DFT results

K2PdSe2 (space group Cmc21)
functional: DFT-r2SCAN
atomic volume: 28 Å^3/atom

Pa5AlSb3 (space group P63/mcm)
functional: r2SCAN+rVV10
atomic volume: 25 Å^3/atom

Na3La3Sn2Se8 (space group R3m)
functional: DFT-r2SCAN
atomic volume: 29 Å^3/atom

PbPdSi(P2O7)2 (space group P21/m)
functional: r2SCAN+rVV10
atomic volume: 12 Å^3/atom

ordered CsMg0.5Zn0.5Cl3 (space group Fm-3m)
functional: DFT-HSE06
atomic volume: 26 Å^3/atom

Zr3CdN (space group Pm-3m)
functional: DFT-r2SCAN
atomic volume: 18 Å^3/atom

ordered CuTe0.6Se0.4 (space group Pmmn)
functional: r2SCAN+rVV10
atomic volume: 21 Å^3/atom

CaZnN (space group P4/nmm)
functional: DFT-r2SCAN
atomic volume: 16 Å^3/atom

KAg2Sb (space group Cmcm)
functional: DFT-PBEsol
atomic volume: 26 Å^3/atom

Pb3Te2I2 (space group R-3m)
functional: r2SCAN+rVV10
atomic volume: 38 Å^3/atom

NbRu2Zn (space group Fm-3m)
functional: DFT-r2SCAN
atomic volume: 14 Å^3/atom

β-silver bismuth selenide
functional: r2SCAN+rVV10
atomic volume: 24 Å^3/atom
experiment: volume = 24.77 Å³/atom (diffraction)

CaCuTeF (space group P4/nmm)
functional: r2SCAN+rVV10
atomic volume: 18 Å^3/atom

antifluorite rubidium monoxide (space group Fm-3m)
functional: rev-vdW-DF2
atomic volume: 26 Å^3/atom
experiment: volume = 25.52 Å³/atom (diffraction)

beryllia (space group I4/m)
functional: DFT-r2SCAN
atomic volume: 8 Å^3/atom
experiment: BeO (P63mc): volume = 6.90 Å³/atom (diffraction)

monoclinic LaBiOS2
functional: rev-vdW-DF2
atomic volume: 23 Å^3/atom

Ti2Si2N5 (space group P-3m1)
functional: r2SCAN+rVV10
atomic volume: 10 Å^3/atom

Ta3Be2 (space group P4/mbm)
functional: DFT-PBE
atomic volume: 14 Å^3/atom

praseodymium metaborate (space group C2/c)
functional: DFT-r2SCAN
atomic volume: 10 Å^3/atom
experiment: volume = 10.23 Å³/atom (diffraction)

TiSnTe (space group P4/nmm)
functional: r2SCAN+rVV10
atomic volume: 22 Å^3/atom

LiPtH (space group P4/mmm)
functional: vdW-DF-cx
atomic volume: 10 Å^3/atom

silver(I) iodide (space group P3m1)
functional: r2SCAN+rVV10
atomic volume: 32 Å^3/atom
experiment: AgI (P6mm): volume = 34.45 Å³/atom (diffraction)

Li3AlCl6 (space group R3)
functional: DFT-HSE06
atomic volume: 25 Å^3/atom

Cs3PtGe4 (space group Pmmn)
functional: r2SCAN+rVV10
atomic volume: 35 Å^3/atom

caesium tetrafluoroborate (space group I4/mcm)
functional: DFT-r2SCAN
atomic volume: 18 Å^3/atom
experiment: CsBF4 (Pnma): volume = 18.12 Å³/atom (diffraction)

PbSn4SiO4(PO4)2 (space group Cc)
functional: r2SCAN+rVV10
atomic volume: 16 Å^3/atom

La3AlP (space group Cmcm)
functional: DFT-r2SCAN
atomic volume: 32 Å^3/atom

HfNbMo4 (space group C2/m)
functional: DFT-r2SCAN
atomic volume: 17 Å^3/atom

Dion–Jacobson layered perovskite CsBiNb2O7
functional: DFT-HSE06
atomic volume: 16 Å^3/atom

MgPtSi (space group F-43m)
functional: DFT-PBEsol
atomic volume: 17 Å^3/atom

Tl4SnTeBr4 (space group R3m)
functional: r2SCAN+rVV10
atomic volume: 35 Å^3/atom

NaAgSe (space group Cmcm)
functional: r2SCAN+rVV10
atomic volume: 22 Å^3/atom